Simulation summary

| Crystal | Space group | System | Theory | Calculated Eg [eV] | observed |
|---|---|---|---|---|---|
| zinc-blende GaP | F-43m, No. 216 | biaxial ε∥ = +1%, (110) plane | PW91 | 1.25 | unstrained GaP (zincblende, F-43m): band gap 2.27 eV (300 K) |
| Hg₄SeTe₃ | R3m, No. 160 | biaxial ε∥ = -4.5%, (0001) plane | PBE | 0.00 | - |
| Mn₅Zr₅Si₆ | P31m, No. 157 | - | r²SCAN | 0.00 | - |
| 18H-SiC | P3m1, No. 156 | - | PBE0@PBE | 3.59 | SiC (phase not stated): band gap 3.23 eV (one of several polytypes) |
| cubic Ag₂O | - | - | HSE06+D3(BJ) | 1.12 | band gap 1.46 eV (p-type) |
| GeSb₂SeTe₃ | - | ultrathin sheet | LDA | 0.65 | - |
| ScAlN2 | P3m1 | at 9 GPa | mBJ | 4.26 | - |
| CdZnMg₂O₄ | P-4m2, No. 115 | +2% [110] uniaxial strain | RPBE | 1.37 | - |
| PtNa₂H₄ | I4/mmm, No. 139 | - | HSE06@PBE | 3.20 | - |
| Ga₆PdAg | P4/mmm, No. 123 | - | PBE | 0.00 | - |
| Cd3HgSe4 | P-43m | - | RPBE+D3 | 0.28 | - |
| B1 RbCl | - | - | HSE06@PBE | 6.24 | band gap 8.5 eV (rock salt, mostly low-temperature values) |
| Ge₂TeS₂Se | - | ultrathin sheet | PBEsol | 0.00 | - |
| Sn₄S₅Se₃ | R3m, No. 160 | biaxial ε∥ = -1.6%, (0001) plane | LDA | 0.18 | unstrained SnS1.25Se0.75 (alloy, P-3m1): optical gap 1.71 eV (300 K, piezoreflectance) |
| ScNa₃I₆ | Fm-3m, No. 225 | pressure: 1.5 GPa | HSE06 | 3.23 | - |
| AlN | P6₃/mmc, No. 194 | - | vdW-DF2 | 1.88 | AlN (wurtzite, P63mc): band gap 6.2 eV (300 K, direct) |